{"compound": "InGaAs2", "space_group": "P3m1", "method": "DFT (LDA)", "remark": "doubtful", "elastic stiffness constant C44 [GPa]": 28.00, "ν (Hill average)": 0.282, "hardness (Vickers, empirical estimate) [GPa]": 4.940, "longitudinal wave velocity of the polycrystalline aggregate [km s⁻¹]": 4.399, "isotropic aggregate V_S [km s⁻¹]": 2.422, "θ_D from elastic constants [K]": 275.3}
{"compound": "NaCuAs", "space_group": "P6_3/mmc", "method": "PET-MAD-S 1.6 (machine-learned potential)", "elastic stiffness constant C44 [GPa]": 13.16, "ν (Hill average)": 0.332, "longitudinal wave velocity of the polycrystalline aggregate [km s⁻¹]": 3.971, "isotropic aggregate V_S [km s⁻¹]": 1.991, "θ_D from elastic constants [K]": 242.8}
{"compound": "ZrAl3-type Pd3In", "space_group": "I4/mmm", "system": "initial structure: I4/mmm, variant 1", "method": "PET-OMAD-S (machine-learned potential)", "elastic stiffness constant C44 [GPa]": 81.57, "ν (Hill average)": 0.356, "longitudinal wave velocity of the polycrystalline aggregate [km s⁻¹]": 4.458, "isotropic aggregate V_S [km s⁻¹]": 2.108, "θ_D from elastic constants [K]": 282.5}
{"compound": "TiWCB", "space_group": "R3m", "method": "PET-MAD-S 1.6 (machine-learned potential)", "elastic stiffness constant C44 [GPa]": 193.2, "ν (Hill average)": 0.231, "longitudinal wave velocity of the polycrystalline aggregate [km s⁻¹]": 6.819, "isotropic aggregate V_S [km s⁻¹]": 4.033, "θ_D from elastic constants [K]": 604.1}
{"compound": "Pt2Ga", "space_group": "P-62m", "method": "PET-OMat-S (machine-learned potential)", "elastic stiffness constant C44 [GPa]": 55.28, "ν (Hill average)": 0.416, "longitudinal wave velocity of the polycrystalline aggregate [km s⁻¹]": 3.801, "isotropic aggregate V_S [km s⁻¹]": 1.438, "θ_D from elastic constants [K]": 195.9}
{"compound": "LaTiGa4", "space_group": "P6/mmm", "method": "PET-OMat-S (machine-learned potential)", "elastic stiffness constant C44 [GPa]": 67.71, "ν (Hill average)": 0.288, "longitudinal wave velocity of the polycrystalline aggregate [km s⁻¹]": 4.386, "isotropic aggregate V_S [km s⁻¹]": 2.393, "θ_D from elastic constants [K]": 294.6}
{"compound": "wurtzite indium antimonide", "method": "DFT-PBE", "remark": "doubtful", "elastic stiffness constant C44 [GPa]": 15.77, "ν (Hill average)": 0.288, "hardness (Vickers, empirical estimate) [GPa]": 2.777, "longitudinal wave velocity of the polycrystalline aggregate [km s⁻¹]": 3.375, "isotropic aggregate V_S [km s⁻¹]": 1.842, "θ_D from elastic constants [K]": 184.8, "lab value": "InSb (F-43m): Knoop hardness 2.2 GPa, longitudinal speed of sound 3.66 km/s (298 K), transverse speed of sound 1.91 km/s (293 K), Debye temperature 203 K (referred to 0 K); InSb (sphalerite, F-43m): Poisson's ratio 0.27"}
{"compound": "WN (tungsten mononitride)", "space_group": "P6_3mc", "method": "PET-MAD-S 1.6 (machine-learned potential)", "elastic stiffness constant C44 [GPa]": 57.18, "ν (Hill average)": 0.358, "longitudinal wave velocity of the polycrystalline aggregate [km s⁻¹]": 5.168, "isotropic aggregate V_S [km s⁻¹]": 2.428, "θ_D from elastic constants [K]": 356.9}
{"compound": "MgBr2 (magnesium bromide)", "space_group": "R-3m", "method": "PET-MAD-S 1.6+D3(BJ) (machine-learned potential)", "elastic stiffness constant C44 [GPa]": 5.64, "ν (Hill average)": 0.241}
{"compound": "TiN (titanium nitride)", "method": "DFT (LDA)", "elastic stiffness constant C44 [GPa]": 177.2, "ν (Hill average)": 0.229, "longitudinal wave velocity of the polycrystalline aggregate [km s⁻¹]": 10.33, "isotropic aggregate V_S [km s⁻¹]": 6.128, "θ_D from elastic constants [K]": 967.6, "lab value": "C44 163 GPa (cubic), Poisson's ratio 0.22, longitudinal speed of sound 9.4 km/s (Brillouin scattering), transverse speed of sound 5.72 km/s (Brillouin scattering), Debye temperature 636 K (B1, calorimetric, computed per mole of metal atoms only, low-temperature specific heat)"}
{"compound": "Sn2ZrTiO6", "space_group": "P4/mmm", "method": "SevenNet-l3i5 (machine-learned potential)", "elastic stiffness constant C44 [GPa]": 58.73}
{"compound": "Li2BiNbS6", "space_group": "R-3", "method": "SevenNet-l3i5 (machine-learned potential)", "elastic stiffness constant C44 [GPa]": 17.86}